Computed values

WAu₄ in R-3m
functional: AM05
atomic volume: 16.5 A^3/atom

NaLuBi₂O₆ in R3
functional: WC
atomic volume: 15.0 A^3/atom

Ba2SrCdS4 in Cmmm
functional: GGA-PBEsol
atomic volume: 28.1 A^3/atom

cadmium gallium selenide (CdGa₂Se₄) in P-42m
functional: SCAN+rVV10
atomic volume: 25.5 A^3/atom
observed: CdGa2Se4 (I-4): volume = 25.28 Å³/atom (diffraction)

HfTi₂SiO₈ in Cmm2, pressurized to 1.5 GPa
functional: r2SCAN+D3(BJ)-ATM
atomic volume: 10.1 A^3/atom

AuSn2Sb in R-3m
functional: GGA-PBEsol
atomic volume: 25.1 A^3/atom

Cs₂KAuF₆ in Fm-3m
functional: LDA
atomic volume: 18.2 A^3/atom

Nb4CN3 in Fmm2
functional: HSE
atomic volume: 10.8 A^3/atom

RbLiZnF6 in P312
functional: HSE03
atomic volume: 16.0 A^3/atom

CrW2 in C2/m
functional: GGA-PBEsol
atomic volume: 14.3 A^3/atom

YAgSn₂S₄ in P2/m, -2% [001] uniaxial strain
functional: r²SCAN
atomic volume: 23.0 A^3/atom

Hg₃S₂Se in Pmn2₁
functional: Stillinger-Weber (force field)
atomic volume: 26.1 A^3/atom

CsLiGeF₆ in P312, (0001) biaxial strain, ε = +1.5%
functional: r2SCAN+rVV10
atomic volume: 16.6 A^3/atom

InGa3PAs3 in Pmm2
functional: HSE
atomic volume: 23.6 A^3/atom

Mg₂Cd₂Se₃Te in Cm
functional: r2SCAN+SOC
atomic volume: 23.3 A^3/atom

Ca₄InGa₅Si₂ in Imm2
functional: HSE12s
atomic volume: 23.6 A^3/atom

Si₅C₃Sn₂ in Imm2
functional: r²SCAN
atomic volume: 16.1 A^3/atom

Cd₃HgMn₂Te₆ in P3m1
functional: SCAN+rVV10
remark: not the ground state
atomic volume: 33.2 A^3/atom

NaHS in I4/m, +2.4% biaxial strain in the (001) plane
functional: r²SCAN
atomic volume: 18.2 A^3/atom

V₃Nb₃Pt₂ in Pmm2
functional: GGA-PBEsol
atomic volume: 15.3 A^3/atom

magnesium sesquicarbide (Mg₂C₃) in C2/m
functional: LDA
atomic volume: 10.5 A^3/atom

NbSnS₂Se₂ in P-3m1
functional: vdW-DF2
atomic volume: 25.4 A^3/atom

HfNb3C4 in Pm-3m
functional: rSCAN
atomic volume: 11.6 A^3/atom

CsRbK₂I₄ in P2/m
functional: HISS
atomic volume: 49.7 A^3/atom

InAl₂B₂As₅ in Imm2
functional: PET-MAD-S 1.6 (machine-learned potential)
atomic volume: 19.7 A^3/atom

CsSrIrH6 in F-43m
functional: mBEEF
atomic volume: 15.7 A^3/atom

Pb2MgSn3Se6 in C2/m
functional: r²SCAN
atomic volume: 27.4 A^3/atom

ordered Cd₀.₂₅Hg₀.₇₅O in Pm, (010) biaxial strain, ε = -2%
functional: optB86b-vdW
atomic volume: 15.4 A^3/atom

Sr₂HfS₄ in Pbam, +1% [010] uniaxial strain
functional: r²SCAN
atomic volume: 25.1 A^3/atom

NbRhCu₄ in F-43m, pressurized to 9 GPa
functional: r2SCAN+rVV10
atomic volume: 12.1 A^3/atom

Sc2Co in I4/mcm
functional: GGA-PBEsol
atomic volume: 17.8 A^3/atom
observed: volume = 19.04 Å³/atom (diffraction)

tungsten(VI) oxide (WO₃) in Pbcn, -1% [100] uniaxial strain
functional: r²SCAN
atomic volume: 13.5 A^3/atom
observed: unstrained WO3 (P21/c): volume = 13.24 Å³/atom (diffraction)